tetragonal Nb8V (space group I4/mmm) was studied in DFT (r2SCAN), where its electronic density of states near the Fermi level (within about 0.4 eV) equals 1.394 states/eV per atom. Within OFR2, a palladium dopant on an arsenic site in famatinite-type Cu3AsSe4 (1-in-4 replacement) is found to have an electronic density of states near the Fermi level (within about 0.4 eV) of 0.467 states/eV per atom. Within SCAN+rVV10, a (001) film of TaNb2 (about 10 Å thick, with Ni for the outermost Nb) (remark: doubtful: the cell isn't fully relaxed) is found to have an electron work function of 4.77 eV. Within DFT (r2SCAN), the (010) surface plane of orthorhombic Ca2NiCuSn4 (space group Amm2) (film thickness 10.9 Å) is found to have an electronic density of states near the Fermi level (within about 0.2 eV) of 0.420 states/eV per atom. As measured, bulk La2O3 (P-3m1) has a band gap of 5.4 eV. The (10-11) surface of hexagonal La2O3 (space group P-3m1) (5.9 Å film) was studied in hybrid DFT (HSE06), where its calculated E_gap equals 2.72 eV. Within SCAN, the (11-20) surface of Ba2NH (space group P-3m1) (3.9 Å film) is found to have a valence band maximum below the vacuum level of 1.80 eV. Within hybrid DFT (HSE06), Ti substituting for Ta in TaReSi (space group P31m) (1 in 9) is found to have an electronic density of states near the Fermi level (within about 0.4 eV) of 0.454 states/eV per atom. Within DFT (r2SCAN), a tin dopant on a germanium site in Cu2Sb-type manganese aluminum germanide (1-in-8 replacement) is found to have an electronic density of states near the Fermi level (within about 0.4 eV) of 0.370 states/eV per atom, a near-EF spin polarization of 24.72 %, a M_tot per cell of 19.23 μ_B and a max. atomic spin moment ms of 2.765 μ_B. hexagonal Mg14CrGa (space group P-6m2) was studied in hybrid DFT (HSE06), where its electronic density of states near the Fermi level (within about 0.4 eV) equals 0.309 states/eV per atom, its near-EF spin polarization equals -6.19 % and its max. atomic spin moment ms equals 4.328 μ_B. Within r²SCAN+SOC, BaCaZnBi2 (space group Cmc21) (remark: doubtful: it includes the strain energy of another functional's geometry) is found to have an E_form of -0.86 eV/atom. A film with its surfaces parallel to the (100) planes of K2CdGeSe4 (thickness t ≈ 8 Å (ordered-cell indices)) was studied in DFT (r2SCAN), where its calculated smallest valence-to-conduction band gap at the same k-point equals 1.998 eV. In the lab, Sc2O3 (Ia-3) shows a band gap of 6.0 eV (approximate). Within MN15, B-type Sc2O3 (space group C2/m) is found to have a calculated max. energy gap near EF of 7.101 eV and a calculated occupied-unoccupied gap of 7.101 eV. Within hybrid DFT (HSE06), a neutral calcium monovacancy in tetragonal SrCa2Au (space group P4/mmm) (32-site supercell) is found to have an electronic density of states near the Fermi level (within about 0.4 eV) of 0.744 states/eV per atom. A fluorine dopant on a chlorine site (3-fold site) in rhombohedral Na2Mn3Cl8 (space group R-3m) (1-in-16 replacement) was studied in hybrid DFT (HSE06), where its calculated max. energy gap near EF equals 4.726 eV, its calculated occupied-unoccupied gap equals 4.726 eV, its M_tot per cell equals 30 μ_B and its max. atomic spin moment ms equals 4.586 μ_B. Within DFT (r2SCAN), Al2PBi (space group I-42d) (remark: doubtful) is found to have an effective mass of electrons of 0.32 m_e. The (001) surface plane of monoclinic lanthanum orthotantalate (space group P21/c) (film thickness 3.8 Å) was studied in DFT-PBEsol, where its E_surf equals 0.79 J/m^2. When AlYO3 (P63/mmc) is measured, the volume is 12.34 Å³/atom (diffraction). Within SevenNet-0 (machine-learned potential), AlYO3 (space group C2/m) is found to have a volume per atom of 12.9 Å³/atom. Within DFT-PBEsol, Ag2CuNTe4 (space group P-421m) is found to have an electronic density of states near the Fermi level (within about 0.4 eV) of 0.512 states/eV per atom. orthorhombic Rh3In (space group Pmmn) was studied in HSE12, where its electronic density of states near the Fermi level (within about 0.2 eV) equals 0.489 states/eV per atom. Within hybrid DFT (HSE06), the (110) surface plane of tetragonal CoPt4Ni (space group P4/mmm) (film thickness 3.8 Å) (remark: doubtful: it includes the strain energy of another functional's geometry) is found to have an E_surf of 2.16 J/m^2. Within SevenNet-l3i5 (machine-learned potential), a neutral indium monovacancy (site 2 of 4) in monoclinic In6N2P3As (space group Cm) (36-atom supercell, referenced to the pure elements) is found to have a formation energy of 1.32 eV. Hf4CoBi2 (space group C2/c) was studied in r²SCAN+rVV10, where its electronic density of states near the Fermi level (within about 0.4 eV) equals 0.682 states/eV per atom. A neutral bismuth-on-antimony antisite (site 2 of 2) in trigonal Bi4Sb2SeTe8 (space group P3m1) (45-site supercell) was studied in CAM-B3LYP, where its calculated max. energy gap near EF equals 2.708 eV and its calculated occupied-unoccupied gap equals 2.708 eV. Within MS1, a neutral cobalt-on-niobium antisite in cubic NbCo4Cu (space group F-43m) (24-site supercell) (remark: doubtful: the cells may be in different spin or electronic states, so their differences needn't come from the stated change) is found to have an electronic density of states near the Fermi level (within about 0.4 eV) of 0.790 states/eV per atom, a near-EF spin polarization of -39.63 %, a M_tot per cell of 25.55 μ_B and a max. atomic spin moment ms of 2.143 μ_B.